Simulation summary

WMoGeSi3 [Amm2]
functional: PET-OMAD-S (machine-learned potential)
E_f: -0.4 eV per atom

Al₄As₃PO₁₆ [I-4]
functional: MACE-MPA-0 (machine-learned potential)
E_f: -2.3 eV per atom

PtTe [R-3m]
functional: rev-vdW-DF2
E_f: -0.3 eV per atom

MgZnCd3O5 [Cm]
functional: DFT (PBEsol)
E_f: -1.4 eV per atom

BiSbSeTe₂ [R3m], 2D sheet, 1-layer
functional: PBE+D3(BJ)
E_f: -0.2 eV per atom

BaSr3O2I4 [Cm]
functional: DFT (PBE)
E_f: -2.2 eV per atom

Pd₂Pt₄Ge₃ [Amm2]
functional: PET-MAD-S 1.6 (machine-learned potential)
E_f: -0.4 eV per atom

CsSnI₂Br perovskite [P4/mmm]
functional: r2SCAN meta-GGA
E_f: -1.3 eV per atom

ReWMo₂P₄I₄ [Pm]
functional: MACE-MPA-0 (machine-learned potential)
remark: doubtful: it includes the strain energy of another functional's geometry
E_f: 0.0 eV per atom

3R-WS₂ [R3m], 2D sheet, 1-layer
functional: PET-OMat-S+D3(BJ) (machine-learned potential)
E_f: -0.9 eV per atom

Sr₂MoRuO₆ [I4/m]
functional: DFT (PBE)
E_f: -2.2 eV per atom

In₄Sn₃Pb [I-42m]
functional: MACE-MPA-0 (machine-learned potential)
E_f: 0.1 eV per atom

PdAg₂ [C2/m]
functional: DFT (PBEsol)
E_f: 0.0 eV per atom

CuS2 [Pnnm]
functional: SevenNet-0 (machine-learned potential)
E_f: -0.1 eV per atom

Ga₂SSe [P-6m2]
functional: MACE-MPA-0+D3(BJ) (machine-learned potential)
E_f: -0.7 eV per atom

CaGa₂P₂ [P6₃/mmc]
functional: PBE+D3
remark: doubtful: it includes the strain energy of another functional's geometry
E_f: -0.8 eV per atom

SiS₂ [P3₂21]
functional: PET-OMAD-S+D3(BJ) (machine-learned potential)
E_f: -0.7 eV per atom
expt.: SiS2 (Ibam): formation enthalpy = -250 kJ/mol (298 K, thermochemical tables)

MgCd₄O₅ [Cm]
functional: DFT (PBEsol)
E_f: -1.3 eV per atom

MnBiSbTe₄ [R3m]
functional: DFT-LDA
remark: doubtful: it includes the strain energy of another functional's geometry
E_f: -0.1 eV per atom

HfTiGe₂Si₂ [F222]
functional: PET-OMat-S (machine-learned potential)
E_f: -0.4 eV per atom

thortveitite-type Mg₂As₂O₇
functional: DFT (PBEsol)
remark: doubtful: it includes the strain energy of another functional's geometry
E_f: -1.9 eV per atom

GeSb2Te4 [R3m]
functional: SevenNet-l3i5 (machine-learned potential)
remark: doubtful: it includes the strain energy of another functional's geometry
E_f: -0.1 eV per atom
expt.: GeSb2Te4 (layered tetradymite-like, R-3m): formation enthalpy = -79.14 kJ/mol (298 K, silver-saturated, extrapolated from 455-505 K, EMF of galvanic cells)

Hf₃SiO₈ [R-3]
functional: DFT (PBE)
E_f: -3.0 eV per atom

hexagonal ZnTe [P6₃mc]
functional: DFT (PBEsol)
E_f: -0.4 eV per atom
expt.: ZnTe (F-43m): formation enthalpy = -28.1 kcal/mol (298 K)